{"formula": "AlAg", "sg": "C2/m", "observed": "AlAg (R-3m): volume = 17.18 Å³/atom (diffraction)", "xc": "PET-OMat-S (machine-learned potential)", "volume [Å³/atom]": 17.9}
{"formula": "MnFe2Pt4Ni5", "sg": "Pmm2", "xc": "r²SCAN", "net magnetic moment [μB/atom]": 1.28}
{"formula": "Na3Li3CdBr8", "sg": "C2/m", "case": "-0.75% biaxial strain in the (100) plane", "xc": "PW91", "mean electron effective mass [m_e]": 0.39}
{"formula": "MoTe2", "case": "two-dimensional crystal, -2.4% biaxial strain in its plane", "xc": "HSE06", "remark": "doubtful: it includes the strain energy of another functional's geometry", "energy relative to the unstrained cell [meV/atom]": 2.681}